Simulation summary

Within HSE03, the (0 1 0) surface plane of Ge2STe (space group Cm, monoclinic) (4.0 Å film) is found to have a conduction band minimum below the vacuum level of 3.85 eV.
A (001)-oriented film of HfTiO4 (about 7 Å thick (on the ordered crystal's own axes)) was studied in PBEsol, where its conduction band minimum below the vacuum level equals 4.14 eV.
The (0 1 0) surface plane of In3GaSb4 (space group Cm, monoclinic) (9.3 Å film) was studied in LDA, where its conduction band minimum below the vacuum level equals 4.14 eV.
Within PBE, the (1 0 0) surface plane of Ga4AlSb5 (space group Imm2, orthorhombic) (4.4 Å film) is found to have a conduction band minimum below the vacuum level of 3.87 eV.
Within HSE06, the (0 0 1) surface plane of SnGeO4 (space group P-421m, tetragonal) (18.3 Å film) is found to have a conduction band minimum below the vacuum level of 5.31 eV.
The (0 0 1) surface plane of galena (PbS) (space group Fm-3m, cubic) (17.7 Å film) was studied in HSE06, where its conduction band minimum below the vacuum level equals 3.19 eV. Experimentally, PbS (Fm-3m) has an electron affinity of 4.6 eV (300 K).
A neutral O vacancy (site 1 of 5) in a sheet of Nb2O5 (28-atom cell) was studied in HSE06, where its conduction band minimum below the vacuum level equals 6.24 eV.
Within PBE, the (001) surface of rock-salt PbSe (space group Fm-3m) (12.2 Å film) is found to have a conduction band minimum below the vacuum level of 3.49 eV. In experiments on PbSe (Fm-3m), the electron affinity is 4.2 eV.
Within r2SCAN+D4, the (10-10) surface plane of wurtzite CdTe (space group P63mc, hexagonal) (11.9 Å film) is found to have a conduction band minimum below the vacuum level of 3.88 eV. Measurements on CdTe (F-43m) find an electron affinity of 4.28 eV.
A sheet of MoSeTe (space group P63mc) (2 layers) was studied in PBE+D3(BJ) (remark: doubtful), where its conduction band minimum below the vacuum level equals 3.42 eV.
The (10-10) surface of SnPb2SeTe2 (space group P-3m1) (15.4 Å film) was studied in HSE06, where its conduction band minimum below the vacuum level equals 3.82 eV.
The (11-20) surface plane of KCaCO3F (space group P-6m2, hexagonal) (5.2 Å film) was studied in WC, where its conduction band minimum below the vacuum level equals 0.94 eV.